In experiments on Nb4AlC3 (P63/mmc), the shear modulus is 127 GPa and the Young's modulus is 306 GPa. Nb4AlC3 (space group P63/mmc) was studied in PBEsol, where its shear modulus of elasticity equals 156 GPa and its Young's modulus equals 381 GPa.

KErTe2 (space group R-3m) was studied in r2SCAN, where its shear modulus of elasticity equals 20 GPa and its Young's modulus equals 50 GPa.

Within HSEsol, Mg3Te2Se (space group Cc) is found to have a heat of formation of -1.14 eV per atom.

Within r2SCAN, PdSn7W8O32 (space group C2) is found to have a shear modulus of elasticity of 42 GPa and a Young's modulus of 108 GPa.

Within r2SCAN, the (110) facet of Zr2Au (space group I4/mmm) is found to have a surface energy γ of 1.85 J m⁻².

SrCrF4 (space group I4/mcm) (ion: F, by: vacancy, directions: 1) was studied in r2SCAN+U (on a learned potential's structures, which DFT didn't relax again where its forces were small, with any size correction from that potential's own relaxations), where its migration energy for vacancy-mediated F diffusion along the most favorable pathway equals 0.392 eV.

The (113) facet of MnNi2 (space group P4/mmm) was studied in r2SCAN, where its surface energy γ equals 2.17 J m⁻².

OsIrAl2 (space group Fm-3m) was studied in r2SCAN, where its magnetic moment equals 0.00 Bohr magnetons per atom.

Within r2SCAN, Li2CaTiO4 (space group I-42m) is found to have a Fröhlich polaron coupling constant α_e of conduction-band electrons of 5.90, a Fröhlich polaron coupling constant α_h of valence-band holes of 5.12, a binding energy of the large hole polaron of 408.9 meV, a high-frequency relative permittivity used in polaron modelling of 3.52, a static dielectric constant used in the polaron calculation of 10.5 and an average LO phonon energy of 73 meV.

In2SnSe (space group I-42d) was studied in the study of doping limits (r2SCAN+rVV10, against HSE06's band edges), where its p-type Fermi-level pinning energy above the valence-band maximum equals 0.12 eV.

Within r2SCAN, the (131) facet of C54-TiSi2 is found to have a surface energy γ of 1.82 J m⁻².

In experiments on Ca2GeO4 (Pnma), the volume is 14.46 Å³/atom (295 K, diffraction). Ca2GeO4 (space group Imma) was studied in r2SCAN+rVV10, where its volume equals 13.2 Å³/atom.